| Formula | Space group | System | measured | Functional | Remark | Result |
|---|---|---|---|---|---|---|
| cubic Cs2KMoF6 | Fm-3m | - | - | PBEsol+SOC | - | largest spin moment on one atom 2.505 μB; largest orbital moment on one atom, in size 0.076 μB |
| MgMn3Se3Te | P3m1 | - | - | v2-sregTM | not the ground state | largest spin moment on one atom 4.410 μB |
| NbVF6 | I4/mmm | +4.5% biaxial strain in the (001) plane | - | v2-sregTM | - | largest spin moment on one atom 2.445 μB |
| α-O | C2/m | - | - | r2SCAN+D3(BJ) | - | largest spin moment on one atom 0.660 μB |
| CuSnF6 | P-1 | -4.5% uniaxial strain along [010] | - | HSE06 | - | largest spin moment on one atom 0.867 μB; energy relative to the unstrained cell 2.183 meV/atom; uniaxial stress, positive in tension -1.095 GPa |
| triclinic LaNiO4 | P-1 | -1% axial strain in the [001] direction | - | HISS | - | largest spin moment on one atom 0.898 μB |
| rhombohedral gadolinium oxyfluoride | - | - | - | PBEsol+U | - | largest spin moment on one atom 6.847 μB |
| LiNi2IO6 | R3 | - | - | r2SCAN+rVV10 | - | largest spin moment on one atom 1.646 μB |
| monoclinic Cu3AuF8 | C2/m | - | - | r2SCAN+rVV10 | not the ground state | largest spin moment on one atom 0.781 μB; energy of mixing from AuF2 and CuF2 in the Cmce structure 7.686 meV/atom |
| hexagonal TiWS2Te2 | P-6m2 | -1% axial strain in the [11-20] direction | - | rVV10 | - | largest spin moment on one atom 0.126 μB; energy relative to the unstrained cell 0.593 meV/atom; uniaxial stress, positive in tension -0.498 GPa |
| rhombohedral ScSbNi2O6 | R3 | - | ordered moment 1.72 μB (for Ni, 4 K, neutron powder diffraction) | vdW-DF2 | not the ground state | largest spin moment on one atom 1.583 μB |
| monoclinic Ag2TiInO4 | C2/m | in the unit cell of Ag2CrInO4 | - | HISS | - | largest spin moment on one atom 0.778 μB |
| rhombohedral La2InFeO6 | R-3 | - | - | SCAN | not the ground state | largest spin moment on one atom 4.125 μB |
| rhombohedral MgMn2Zn4O7 | R3m | - | - | HSE03 | not the ground state | largest spin moment on one atom 4.235 μB |
| cubic Mo6CoCu | Pm-3 | - | - | r2SCAN | doubtful | largest spin moment on one atom 1.660 μB |
| triclinic Nd2W2O9 | P-1 | - | - | r2SCAN | - | largest spin moment on one atom 2.671 μB |
| hexagonal Co2Mn3O8 | P6_3mc | - | - | HSE06 | not the ground state; doubtful: the cells may be in different spin or electronic states, so their differences needn't come from the stated change | largest spin moment on one atom 2.651 μB |
| NaLaVO4 | P4/nmm | -2.25% uniaxial strain along [001] | - | TM | not the ground state | largest spin moment on one atom 0.925 μB |
| trigonal TiMnTe4 | P-3m1 | under 1.5 GPa pressure | - | HISS | - | largest spin moment on one atom 4.078 μB |
| rhombohedral Ba2LaRuO6 | R-3 | -1.5% equibiaxial strain in (0001) | unstrained Ba2LaRuO6 (P-1): ordered moment 1.96 μB (powder, for Ru, neutron diffraction) | HLE17 | not the ground state | largest spin moment on one atom 2.120 μB |
| tetragonal BaCuF4 | P4/mbm | - | - | r2SCAN | - | largest spin moment on one atom 0.769 μB |
| CuZn2As2O8 | P-1 | - | - | TPSSh | - | largest spin moment on one atom 0.690 μB |
| orthorhombic Cs2V2Br5Cl | Amm2 | - | - | vdW-DF2 | not the ground state | largest spin moment on one atom 2.629 μB |
| trigonal Sr2CoZnO2Se2 | P3m1 | - | - | LDA+U | not the ground state | largest spin moment on one atom 2.457 μB |
| rhombohedral KErS2 | R-3m | - | - | HSEsol | not the ground state | largest spin moment on one atom 2.996 μB |
| triclinic AgMnInSe3 | P1 | - | - | LDA | - | largest spin moment on one atom 3.907 μB |
| MnAl2S2Se2 | P1 | - | - | TPSS | - | largest spin moment on one atom 4.285 μB |
| tetragonal Cs2MoOF5 | I4mm | -2.4% equibiaxial strain in (001) | - | r2SCAN | - | largest spin moment on one atom 0.534 μB; energy relative to the unstrained cell 1.881 meV/atom; mean in-plane stress, positive in tension -0.603 GPa |
| rhombohedral Cu2AlGa3O8 | R-3m | - | - | HSE06 | - | largest spin moment on one atom 0.795 μB |
| CsNa2CeCl6 | R3 | - | - | optB88-vdW+U | - | largest spin moment on one atom 0.988 μB |
| cubic TaCoSn | F-43m | in the unit cell of VCoSn | - | r2SCAN | - | largest spin moment on one atom 0.000 μB |
| trigonal CrTiSi3C5 | P3m1 | - | - | HSE06 | - | largest spin moment on one atom 2.354 μB |